Calculated properties

Formula  Symmetry  System  Method  Remark  Result  measured
ZrNbN2  I41/amd  -  LDA  -  D(E) averaged from about 0.2 eV below to about 0.2 eV above E_F 0.442 states/eV per atom  -
ZnSiN2 (zinc silicon nitride)  P-6m2  -  PBE+D3(BJ)  -  D(E) averaged from about 0.2 eV below to about 0.2 eV above E_F 0.273 states/eV per atom; average v_F 4.988 10⁵ m/s  -
ordered PtGe0.25Si0.75  Pm  uniaxial ε_[100] = +2.4%, ε_⊥ = 0  PBEsol  -  D(E) averaged from about 0.2 eV below to about 0.2 eV above E_F 0.249 states/eV per atom; energy difference ΔE with respect to the unstrained lattice 6.927 meV atom⁻¹; uniaxial normal stress (compression negative) 5.944 GPa  -
ordered In0.5Ga0.5As0.5Sb0.5  R3m  -  r²SCAN  -  D(E) averaged from about 0.2 eV below to about 0.2 eV above E_F 0.070 states/eV per atom  -
rock-salt hafnium carbide  Fm-3m  +3% biaxial strain in (110), no Poisson relaxation  PBE  -  D(E) averaged from about 0.2 eV below to about 0.2 eV above E_F 0.144 states/eV per atom; energy difference ΔE with respect to the unstrained lattice 37.73 meV atom⁻¹; mean biaxial stress (tension positive) 15.61 GPa  -
Cu  Fm-3m  -  PBEsol  -  D(E) averaged from about 0.2 eV below to about 0.2 eV above E_F 0.297 states/eV per atom; average v_F 10.96 10⁵ m/s; G_Hill 58.61 GPa; aggregate Young's modulus Y (VRH) 157.2 GPa; Poisson's ratio ν_H in the Hill approximation 0.341; v_L (polycrystal) 5.111 km/s  shear modulus = 44 GPa (fcc), Young's modulus = 123 GPa (approximate value), Poisson's ratio = 0.34 (polycrystal, 295 K), longitudinal speed of sound = 4759 m/s (293 K)
Hf2MoN3  P-3m1  -  PBEsol  -  D(E) averaged from about 0.2 eV below to about 0.2 eV above E_F 0.436 states/eV per atom  -
GaBBi2  P3m1  -  PBE  -  D(E) averaged from about 0.2 eV below to about 0.2 eV above E_F 0.235 states/eV per atom; average v_F 4.173 10⁵ m/s  -
AgAl3  R-3m  constrained to the NiAl3 lattice  r²SCAN  doubtful  D(E) averaged from about 0.2 eV below to about 0.2 eV above E_F 0.384 states/eV per atom  -
Fe4Co3Pt  Cmmm  +2% uniaxial strain along [010]  PW91  -  D(E) averaged from about 0.2 eV below to about 0.2 eV above E_F 0.990 states/eV per atom; spin polarization near E_F -68.79 %; largest local magnetic moment (spin contribution) 2.794 Bohr magnetons  -
TiCoAgAl  P4mm  -3.6% biaxial strain in the (001) plane  PBEsol  -  D(E) averaged from about 0.2 eV below to about 0.2 eV above E_F 0.834 states/eV per atom; average v_F 2.642 10⁵ m/s; energy difference ΔE with respect to the unstrained lattice 15.37 meV atom⁻¹; mean biaxial stress (tension positive) -5.244 GPa  -
Ti2Ge  R-3m  -  LDA  -  D(E) averaged from about 0.2 eV below to about 0.2 eV above E_F 0.617 states/eV per atom; average v_F 1.898 10⁵ m/s  -
Fe6PdNi  P4/mmm  -  r²SCAN  -  D(E) averaged from about 0.2 eV below to about 0.2 eV above E_F 0.634 states/eV per atom; spin polarization near E_F -60.67 %; largest local magnetic moment (spin contribution) 3.123 Bohr magnetons  -
Pt3Se4Te2  P-3m1  -  SCAN  doubtful  D(E) averaged from about 0.2 eV below to about 0.2 eV above E_F 0.230 states/eV per atom  -
Co3Au3Sn2  R-3m  -  r²SCAN  -  D(E) averaged from about 0.2 eV below to about 0.2 eV above E_F 0.529 states/eV per atom; spin polarization near E_F -48.09 %; largest local magnetic moment (spin contribution) 1.950 Bohr magnetons  -
shandite-type Ni3In2S2  -  -  WC  -  D(E) averaged from about 0.2 eV below to about 0.2 eV above E_F 0.462 states/eV per atom  -
CrB-type ZrNi  -  biaxially strained by -1.6% in the (001) plane  PBEsol  -  D(E) averaged from about 0.2 eV below to about 0.2 eV above E_F 0.730 states/eV per atom; average v_F 2.927 10⁵ m/s; energy difference ΔE with respect to the unstrained lattice 4.613 meV atom⁻¹; mean biaxial stress (tension positive) -2.696 GPa  -
TaMoS2Se2  P3m1  -  PBE+D3(BJ)  -  D(E) averaged from about 0.2 eV below to about 0.2 eV above E_F 0.437 states/eV per atom  -
B2 ZrRu  Pm-3m  P = 12 GPa  PBEsol  -  D(E) averaged from about 0.2 eV below to about 0.2 eV above E_F 0.293 states/eV per atom; average v_F 6.906 10⁵ m/s; ħω_p (directional average) 5.378 eV; product of resistivity and electron mean free path, averaged over directions 14.01 10⁻¹⁶ Ω m²  -
FeAl (iron monoaluminide)  Pm-3m  +2% biaxial strain in (001), no Poisson relaxation  PBE  -  D(E) averaged from about 0.2 eV below to about 0.2 eV above E_F 1.179 states/eV per atom; average v_F 2.832 10⁵ m/s; spin polarization near E_F -79.04 %; largest local magnetic moment (spin contribution) 0.795 Bohr magnetons; energy difference ΔE with respect to the unstrained lattice 10.64 meV atom⁻¹; mean biaxial stress (tension positive) 6.909 GPa  unstrained FeAl (Pm-3m): ordered moment = 0 μB (for Fe)
PtNi3SiGe3  Pm  biaxially strained by -1% in the (001) plane  PBEsol  -  D(E) averaged from about 0.2 eV below to about 0.2 eV above E_F 0.315 states/eV per atom; energy difference ΔE with respect to the unstrained lattice 2.514 meV atom⁻¹; mean biaxial stress (tension positive) -2.650 GPa  -
Ni3SnPbS2  R-3m  biaxially strained by +2% in the (0001) plane  LDA  -  D(E) averaged from about 0.2 eV below to about 0.2 eV above E_F 0.506 states/eV per atom  -
Si5CGe4  I-4m2  -1% biaxial strain in the (001) plane  PBE  -  D(E) averaged from about 0.2 eV below to about 0.2 eV above E_F 0.073 states/eV per atom; energy difference ΔE with respect to the unstrained lattice 2.077 meV atom⁻¹; mean biaxial stress (tension positive) -1.700 GPa  -
Ag6InSn  Pmm2  biaxially strained by +1.5% in the (100) plane  r²SCAN  -  D(E) averaged from about 0.2 eV below to about 0.2 eV above E_F 0.290 states/eV per atom  -